DFT results

formula & space group & system & observed & method & remark & result \\
\hline
Ca2HgPb & Fm-3m & - & - & DFT (PBEsol) & - & V/N 27.5 Å³/atom \\
YZnAsO & P4/nmm & - & band gap = 1.9 eV (optical) & HSE06 hybrid DFT & - & calculated E_g 1.84 eV \\
Ti2Se & P63/mmc & - & - & rev-vdW-DF2 & - & lowest q = 0 optical phonon frequency ν_opt (minus sign if imaginary) 97.89 cm⁻¹ \\
SrLi2SiTe4 & I-42m & +2.4% biaxial strain in the (001) plane & - & HSE06 hybrid DFT & - & calculated direct gap E_g,dir 1.346 eV; ΔE vs. the undeformed cell 4.845 meV per atom; average in-plane stress (tensile positive) 1.055 GPa \\
Zr2PdN & P63/mmc & - & - & DFT (PBEsol) & - & D(E) averaged from about 0.2 eV below to about 0.2 eV above E_F 0.766 states/eV per atom; G_VRH 62.70 GPa; isotropic Young's modulus in the Voigt–Reuss–Hill (VRH) scheme 168.2 GPa; second-order elastic constant C11 257.2 GPa; second-order elastic constant C12 131.5 GPa; second-order elastic constant C13 127.0 GPa \\
Pb2CdSSe2 & Imm2 & - & - & vdW-DF3-opt2 & doubtful: it includes the strain energy of another functional's geometry & E_form -0.56 eV per atom \\
HfZr2BC & C2/c & - & - & vdW-DF3-opt1 & - & V/N 15.9 Å³/atom \\
TiFeMo & Imma & - & - & DFT (PBEsol) & - & B_0 219 GPa \\
Mo2Si3C5 & R3m & +2% biaxial strain in the (0001) plane & - & HSE06 hybrid DFT & - & V/N 11.5 Å³/atom \\
ScInZr4N6 & C2/m & - & - & HSE06 hybrid DFT & - & E_form -1.49 eV per atom \\
half-Heusler lithium zinc arsenide & - & -1% uniaxial deformation along [110] & unstrained LiZnAs (F-43m): band gap = 1.51 eV & r2SCAN meta-GGA & - & calculated E_g 1.22 eV \\
Sr2ZnTe2F2 & P-4m2 & - & - & DFT-LDA & - & average electron effective mass 0.21 m_0 \\
Sc2ZrTiAg8 & I4/mmm & - & - & AM05 & - & net magnetic moment μ 0.06 μB per atom \\
BaCaMg & I4mm & - & - & r2SCAN meta-GGA & - & basal-plane ρλ 21.74 10⁻¹⁶ Ω m²; product of resistivity and electron mean free path along the c direction 21.75 10⁻¹⁶ Ω m² \\
Li2BaAsP & I4mm & - & - & DFT (PBEsol) & - & lowest q = 0 optical phonon frequency ν_opt (minus sign if imaginary) 86.83 cm⁻¹ \\
Cs4TlBr5 & I4 & - & - & MACE-MPA-0 (machine-learned potential) & - & second-order elastic constant C44 3.02 GPa; Poisson's ratio (Hill) 0.288; longitudinal acoustic velocity (polycrystalline average) 1.999 km s⁻¹; transverse sound velocity v_t of the polycrystalline aggregate 1.091 km s⁻¹; elastic Debye temperature θ_D 99.74 K \\
MgHgZn2Te4 & P3m1 & -3% (0001) biaxial strain, out-of-plane dimension fixed & - & PBE0 & - & lowest q = 0 optical phonon frequency ν_opt (minus sign if imaginary) 23.59 cm⁻¹ \\
NaIn3P2Te2 & P-4m2 & keeping the AgIn3P2Te2 lattice & - & PET-MAD-S 1.6 (machine-learned potential) & without LO-TO splitting & highest optical phonon frequency at Γ 322 cm⁻¹ \\
PbGaAlS4 & P4/nbm & - & - & DFT (PBEsol) & - & direction-averaged hole mass m_h (harmonic mean) 0.414 m_0; G_VRH 23.14 GPa; isotropic Young's modulus in the Voigt–Reuss–Hill (VRH) scheme 58.80 GPa; second-order elastic constant C11 66.20 GPa; second-order elastic constant C12 28.51 GPa \\
CrB-type tantalum monoboride & - & - & - & DFT-LDA & - & D(E) averaged from about 0.2 eV below to about 0.2 eV above E_F 0.216 states/eV per atom; average Fermi velocity 6.455 10⁵ m/s \\
Pb3Sn2S3Se2 & R3m & at p = 1 GPa & - & revPBE0+SOC & - & V/N 27.2 Å³/atom \\
Al2SiSe & I-42d & - & - & PET-OMAD-S (machine-learned potential) & - & lowest q = 0 optical phonon frequency ν_opt (minus sign if imaginary) 88.73 cm⁻¹; direction-averaged lattice contribution to the thermal conductivity at 300 K 15.86 W m⁻¹ K⁻¹; basal-plane (⊥ c) lattice thermal conductivity at T = 300 K 16.54 W m⁻¹ K⁻¹; c-axis phonon thermal conductivity κ_ph at T = 300 K 14.50 W m⁻¹ K⁻¹; directionally averaged lattice thermal conductivity at 300 K without isotope scattering 16.39 W m⁻¹ K⁻¹ \\
TlTaF6 & R-3 & - & - & HSE06 hybrid DFT & - & V/N 26.8 Å³/atom \\
LuYO3 & P2/m & - & - & DFT (PBEsol) & - & direction-averaged hole mass m_h (harmonic mean) 0.882 m_0; G_VRH 50.08 GPa; isotropic Young's modulus in the Voigt–Reuss–Hill (VRH) scheme 135.8 GPa; highest phonon frequency at q = 0 for the cell used in the calculation 594.5 cm⁻¹; Poisson's ratio (Hill) 0.355; longitudinal acoustic velocity (polycrystalline average) 5.270 km s⁻¹ \\